DFT results

We ran r2SCANh on Ba4Ge3S9Cl2 (space group P63) and found that its calculated band gap is 3.8 eV. Measurements on Ba4Ge3S9Cl2 (P63) find a band gap of 2.91 eV (hexagonal). We ran vdW-DF3-opt2 on P₂S₆Sn (space group R3) and found that its lattice constant a is 6.016 Å and its lattice constant c is 19.188 Å. Experimentally, it has a = 5.999, c = 19.424 Å (layered rhombohedral R3, hexagonal setting). When Na₂O₇W₂ (space group Cmce) is calculated with r2SCAN+D4, the lattice constant a is 7.205 Å, the lattice constant b is 11.816 Å and the lattice constant c is 14.652 Å. Measurements on it find a = 7.216, b = 11.899, c = 14.716 Å (diffraction, on the paper's own axes). We ran rev-vdW-DF2 on CdCl2-type NiCl2 (space group R-3m) and found that its spin moment of Ni is 1.45 μB. In the lab, it shows an ordered moment of 2.11 μB (CdCl2 type, for Ni). When D022 Al₃Ta is calculated with optB88-vdW, the lattice constant a is 3.854 Å and the lattice constant c is 8.568 Å. In the lab, it shows a = 3.84 Å (tI8). We ran revPBE+D3 on wurtzite OZn (remark: without LO-TO splitting) and found that its highest zone-center phonon is 527 cm-1. Experiment gives it a highest zone-centre phonon of 551.7 cm⁻¹ (single crystal, 10 K, inelastic neutron scattering). When Ni₂SnZr (space group Fm3̄m) is calculated with HSE06, the Debye temperature is 354 K. Experimentally, Ni2SnZr (Fm-3m) has a Debye temperature of 318 K (Heusler). We ran vdW-DF-cx on HfGeO4 (space group I41/a) and found that its elastic constant C33 is 346 GPa, its elastic constant C44 is 81.5 GPa and its elastic constant C66 is 100 GPa. We ran rev-vdW-DF2 on B₂₁W₅ (space group P6₃/m) and found that its isotropic shear modulus is 241 GPa, its isotropic Young's modulus is 565 GPa and its isotropic Poisson's ratio is 0.170. We ran PBE0 on HgIn₂S₄ (space group Fd3̄m) (single point on the r2SCAN geometry) and found that its calculated band gap is 2.0 eV. Measurements on HgIn2S4 (Fd-3m) find a band gap of 2.0 eV (spinel, 300 K, direct, optical). When O₆RbScSe₂ (space group P6₃mc) is calculated with PBE, the volume is 18 Å³/atom. Measurements on it find a volume of 16.57 Å³/atom (298 K, diffraction). We ran revPBE on beta-K₂O₄S (remark: without LO-TO splitting) and found that its highest zone-center phonon is 1101 cm-1. In the lab, K2O4S (Pnma) shows a highest zone-centre phonon of 1146 cm⁻¹ (powder, Raman). When MoPt2-type VPt2 (space group Immm) is calculated with r2SCAN-L, the spin moment of V is 0.00 μB. When I₃Zr (space group Pmmn) is calculated with HSE06, the calculated least direct gap is 1.17 eV. When B20 CoSi is calculated with r2SCAN+rVV10, the cohesive energy is 5.41 eV per atom. When cubic Laves phase Cr₂Nb is calculated with revTPSS, the bulk modulus is 249 GPa. Experiment gives it a bulk modulus of 229.4 GPa (experiment quoted from Chu et al. 1995). We ran r2SCAN+D4 on C15 HfMo₂ and found that its formation energy is -0.2 eV/atom. When HfMo2 (Fd-3m) is measured, the formation enthalpy is -19.2 kJ/mol (powder, high-temperature direct synthesis calorimetry). When Heusler Fe₂SnV is calculated with rVV10, the formation energy is 0.0 eV/atom. We ran PBE0 on K₂Mo₃O₁₀ (space group C2/c) and found that its calculated least direct gap is 5.81 eV. We ran PBE+D3 on Rb2In2(Te4O10)(TeO3)2 (space group P-1) and found that its calculated least direct gap is 3.02 eV. We ran HSE06+D3 on YCo3B2 (space group P6/mmm) and found that its spin moment of Co is 1.12 μB. We ran r2SCAN on CuY (space group Pm3̄m) and found that its lattice constant a is 3.464 Å. Measurements on it find a = 3.476 Å. When H₄Mg₁₀O₁₈Si₃ (space group Pnn2) is calculated with PBE0, the formation energy is -2.6 eV/atom. In experiments on H4Mg10O18Si3 (superhydrous B, Pnnm), the formation enthalpy is -9328 kJ/mol (298 K, drop-solution calorimetry). When monoclinic NiP₂ is calculated with r2SCAN, the formation energy is -0.4 eV/atom. Measurements on it find a formation enthalpy of -40 kcal/mol (298 K). When Ta3N5 (space group Cmcm) is calculated with r2SCANh (remark: without LO-TO splitting), the highest zone-center phonon is 911 cm-1. Experiment gives Ta3N5 (orthorhombic Ta3N5, Cmcm) a highest zone-centre phonon of 910 cm⁻¹ (film, 300 K, Raman spectroscopy). We ran PET-OMATPES (a learned potential that was trained on r2SCAN), at its own relaxed structure and not DFT's on Cr₅Ge₃ (space group I4/mcm) and found that its volume is 14 Å³/atom. We ran vdW-DF3-opt2 on scheelite-type SrMoO4 (space group I41/a) and found that its longitudinal speed of sound is 5.04 km/s, its transverse speed of sound is 2.73 km/s and its Debye temperature is 370 K. When SrMoO4 (I41/a) is measured, the longitudinal speed of sound is 5.106 km/s (298 K, Hill average from single-crystal elastic constants, ultrasonic pulse), the transverse speed of sound is 2.83 km/s (298 K, Hill average from single-crystal elastic constants, ultrasonic pulse) and the Debye temperature is 252 K (scheelite, from elastic constants). When OTeTh (space group P4/nmm) is calculated with revPBE (remark: it relaxed far from the starting structure), the formation energy is -2.5 eV/atom. We ran r2SCAN on hexagonal Si₃Ti₅ and found that its lattice constant a is 7.447 Å and its lattice constant c is 5.109 Å. In the lab, it shows a = 7.431 Å (Mn5Si3 type). When B₆Sr (space group Pm3̄m) is calculated with AM05, the volume is 10 Å³/atom. We ran rev-vdW-DF2 on thiospinel Cr₂MnS₄ and found that its longitudinal speed of sound is 5.76 km/s, its transverse speed of sound is 2.98 km/s and its Debye temperature is 380 K. We ran r2SCAN-L on 1T-Te₂Ti (space group P3̄m1) and found that its volume is 29 Å³/atom. Measurements on Te2Ti (P-3m1) find a volume of 26.76 Å³/atom (diffraction).